Calculated properties

* tetragonal ordered Mg₀.₅Zn₀.₅O in I4̄2d: GGA-PBE (remark: without LO-TO splitting) highest phonon wavenumber at q = 0 (without LO–TO splitting) 529 cm-1
* orthorhombic IrRh in Pmmm, -1% uniaxial strain along [001]: GGA-PBE electronic DOS in a window of about ±0.2 eV centered on the Fermi energy 1.157 states/eV per atom, strain energy 2.229 meV atom⁻¹, uniaxial normal stress (compression negative) -5.106 GPa
* trigonal B₂NP in P3m1: GGA-PBEsol (remark: doubtful: the gap is so narrow that the bands may be inverted) hole effective mass (harmonic mean over directions) 0.322 m_0
* GeTi3C3Sn in Pmmm: r2SCAN meta-GGA formation enthalpy 0.06 eV atom⁻¹
* anosovite-type tritantalum pentanitride, -2.4% biaxial strain in the (001) plane: GGA-PBE hole effective mass (harmonic mean over directions) 0.530 m_0, strain energy 23.86 meV atom⁻¹, average of the two in-plane principal stresses (tension taken as positive) -12.31 GPa
* rhombohedral Bi₂RuFeO₆ in R3: r2SCAN meta-GGA net magnetization 0.48 Bohr magnetons per atom
* Ti2MoReSeS7, sheet: GGA-PBEsol electronic DOS in a window of about ±0.2 eV centered on the Fermi energy 0.259 states/eV per atom
* orthorhombic Ni₂Cu₉Ga₂Sb in Amm2: GGA-PBE formation enthalpy -0.05 eV atom⁻¹
* zinc blende gallium monophosphide: PW91 calculated smallest direct gap 1.816 eV [measured: smallest direct gap 2.9 eV (sphalerite)]
* orthorhombic Sr₂CaTi₃O₉ in Cmmm, +2% uniaxial strain along [010]: MACE-MPA-0 (machine-learned potential) strain energy 3.854 meV atom⁻¹, uniaxial normal stress (compression negative) 5.082 GPa
* CdI2-type hafnium(IV) selenide, -1% biaxial strain in the (0001) plane: PBE0 calculated bandgap 1.45 eV [measured: unstrained HfSe2 (P-3m1): band gap 1.13 eV]
* Cu3PS4 in Pmn21: GGA-PBEsol average volume per atom 16.8 A^3/atom [measured: volume 17.52 Å³/atom (diffraction)]
* monoclinic FePtNi₂ in P2/m: SevenNet-0 (machine-learned potential) lowest ω_opt(Γ) (< 0 if imaginary) 56.66 cm-1
* tetragonal ordered Cd₂Sn₀.₅Si₀.₅O₄ in I4̄: GGA-PBEsol average volume per atom 14.6 A^3/atom
* monoclinic Mg₂ZnO₃ in C2/m, +1.5% biaxial strain in the (001) plane, other dimensions held: GGA-PBE hole effective mass (harmonic mean over directions) 1.957 m_0, strain energy 4.780 meV atom⁻¹, average of the two in-plane principal stresses (tension taken as positive) 5.409 GPa
* rock salt yttrium monosulphide: GGA-PBEsol bulk modulus B 104 GPa [measured: bulk modulus 96.95 GPa (single crystal, from ultrasonic single-crystal elastic constants)]
* Zn2SeTe in P1: GGA-PBEsol average volume per atom 25.1 A^3/atom
* alpha-GeSe in Pnma: rev-vdW-DF2 average volume per atom 23.4 A^3/atom [measured: volume 22.57 Å³/atom (diffraction)]
* Co3Ni4Ge4 in P3m1: AM05 (remark: doubtful: it includes the strain energy of another functional's geometry) formation enthalpy -0.27 eV atom⁻¹
* orthorhombic B₈N₆PAs in Pmm2: PBE0 (remark: doubtful: the step to a band edge, which was taken from another method's bands, may not hold here) calculated bandgap 1.63 eV
* pyrochlore Cd₂Re₂O₇: GGA-PBEsol mass per unit volume 8.774 g/cm3, mean nearest-neighbour (NN) spacing 2.006 angstrom, a 10.24 angstrom, average Re-site bond length (6 nearest neighbors) 1.927 angstrom [measured: density 8.82 g/cm³ (pyrochlore, single crystal, pycnometry), a = 10.219 Å (cubic pyrochlore, X-ray diffraction)]
* orthorhombic Rb₂MnS₂ in Ibam: GGA-PBE average volume per atom 30.5 A^3/atom [measured: volume 29.44 Å³/atom (diffraction)]
* monoclinic ordered Hf₀.₂₅Ti₀.₇₅O₂ in Pm, -2% biaxial strain in the (001) plane: GGA-PBEsol average volume per atom 17.1 A^3/atom
* cubic cobalt monoaluminide (CoAl) in P2₁3, +3.6% shear strain between [110] and [001]: GGA-PBEsol electronic DOS in a window of about ±0.2 eV centered on the Fermi energy 0.781 states/eV per atom, strain energy 4.123 meV atom⁻¹, shear stress component 3.069 GPa